## CuIn5S4Se4 [Cmm2, #35], -1.5% uniaxial strain along [010]
DFT-r2SCAN results
V/N: 26.3 A^3/atom

## lithium fluoride
PET-OMat-S (machine-learned potential) results
V/N: 8.4 A^3/atom
experiment: volume = 8.17 Å³/atom (diffraction)

## rutile germania, at 4 GPa
DFT (LDA) results
V/N: 9.1 A^3/atom
experiment: GeO2 (P42/mnm) at ambient pressure: volume = 9.22 Å³/atom (diffraction)

## InGaPAs [Cm], -2.25% biaxial strain in the (001) plane
PET-MAD-S 1.6 (machine-learned potential) results
V/N: 23.5 A^3/atom